DFT results

Measurements on As2Te3 (monoclinic, P21/c) find a hole mass of 0.5 m_e (density-of-states). r2SCAN+D4 gives β-arsenic(III) telluride a minimum energy spacing between the highest and second-highest valence bands near the band edge of 0.22 eV, a lowest hole effective mass in any crystal direction of 0.25 mₑ, a maximum eigenvalue of the hole effective-mass tensor of 0.31 mₑ, an energy separation between the highest and second-highest valence bands at the VBM k-point of 0.57 eV and a max(⟨m_e*⟩, ⟨m_h*⟩) of 0.29 mₑ.

Experimentally, MoS2 (P63/mmc) has a hole mass of 0.8 m_e (2H, in the basal plane, 20 K, ARPES). r2SCAN+D4 predicts that 2H-molybdenum(IV) sulfide has a minimum energy spacing between the highest and second-highest valence bands near the band edge of 0.52 eV, a lowest hole effective mass in any crystal direction of 0.72 mₑ, a maximum eigenvalue of the hole effective-mass tensor of 0.88 mₑ, an energy separation between the highest and second-highest valence bands at the VBM k-point of 1.09 eV and a max(⟨m_e*⟩, ⟨m_h*⟩) of 0.76 mₑ.

r2SCAN+D4 gives ZnGaSe2 (No. 156) a minimum energy spacing between the highest and second-highest valence bands near the band edge of 0.38 eV, a lowest hole effective mass in any crystal direction of 0.21 mₑ, a maximum eigenvalue of the hole effective-mass tensor of 2.08 mₑ, an energy separation between the highest and second-highest valence bands at the VBM k-point of 0.48 eV, an energy separation between the CBM and the opposite-spin conduction band edge of 0.00 eV and an abs(E_v↑ − E_v↓) of 0.00 eV.

r2SCAN+D4 predicts that AsTeI (No. 156) has a minimum energy spacing between the highest and second-highest valence bands near the band edge of 0.59 eV, a lowest hole effective mass in any crystal direction of 0.52 mₑ, a maximum eigenvalue of the hole effective-mass tensor of 1.05 mₑ, an energy separation between the highest and second-highest valence bands at the VBM k-point of 0.72 eV and a mean conduction-band effective mass parallel to the layers of 0.51 mₑ.